DFT results

We ran HSE on Ca4Zn2Cd2AsP3 (Pm) and found that its volume is 23 Å³/atom.
When NaCN4H3O (Pmma) is calculated with r2SCAN+D3(BJ), the volume is 10 Å³/atom. As measured, it has a volume of 10.64 Å³/atom (diffraction).
When MoTi₃C₄ (C2/m, No. 12) is calculated with GGA-PBEsol, the volume is 10 Å³/atom.
We ran GGA-PBEsol on NaCl-type tin monotelluride and found that its volume is 31 Å³/atom. In the lab, it shows a volume of 31.45 Å³/atom (diffraction).
We ran PET-OMat-S (machine-learned potential) on InRh₂Pu₂ (P4/mbm, No. 127) and found that its volume is 21 Å³/atom.
We ran GFN1-xTB (tight binding) on Bi4TeSe5 (Cm) and found that its volume is 26 Å³/atom.
We ran GGA-PBEsol on WV₂MnO₈ (Cmmm, No. 65) and found that its volume is 10 Å³/atom.
When LiCsTeBr₆ (P312, No. 149) is calculated with mBEEF, the volume is 40 Å³/atom.
When CaPdSeO6 (P312) is calculated with GGA-PBEsol, the volume is 12 Å³/atom.
We ran r²SCAN on Ni₄PdS₈ (F-43m, No. 216) and found that its volume is 17 Å³/atom.
When NbAl (P4/nmm) is calculated with r2SCAN+SOC, the volume is 17 Å³/atom.
We ran HSE on RuFe₂B₃ (R32, No. 155) and found that its volume is 9 Å³/atom.
We ran HSE on AuCuAg2 (P4/mmm) and found that its volume is 16 Å³/atom.
When TaSrNO₂ (I4cm, No. 108) is calculated with GGA-PBEsol, the volume is 13 Å³/atom.
When Zr₃HfN₄O₂ (Amm2, No. 38) is calculated with HSE, the volume is 17 Å³/atom.
When PtCuAl (P-3m1) is calculated with r²SCAN, the volume is 14 Å³/atom.
We ran r²SCAN on SnGeSi₅C (I-4, No. 82) and found that its volume is 19 Å³/atom.
We ran PET-OMat-S (machine-learned potential) on Al₄Mn₄SiGe₃ (I4mm, No. 107) and found that its volume is 15 Å³/atom.
When Al₄Ag₃CuO₈ (R-3m, No. 166) is calculated with r²SCAN, the volume is 11 Å³/atom.
We ran MACE-MPA-0 (machine-learned potential) on SrPbCrReO6 (F-43m) and found that its volume is 13 Å³/atom.
When rock-salt zirconium(III) nitride (Fm-3m, No. 225) is calculated with DFT-LDA, the volume is 12 Å³/atom. As measured, it has a volume of 11.99 Å³/atom (diffraction).
We ran r²SCAN on VTiSi₄ (C2/m, No. 12) and found that its volume is 13 Å³/atom.
We ran r2SCAN+D4 on Ga₂CuAuO₄ (P-6m2, No. 187) and found that its volume is 11 Å³/atom.
We ran PET-OMAD-S (machine-learned potential) on Sn₈AuCu (C222, No. 21) and found that its volume is 24 Å³/atom.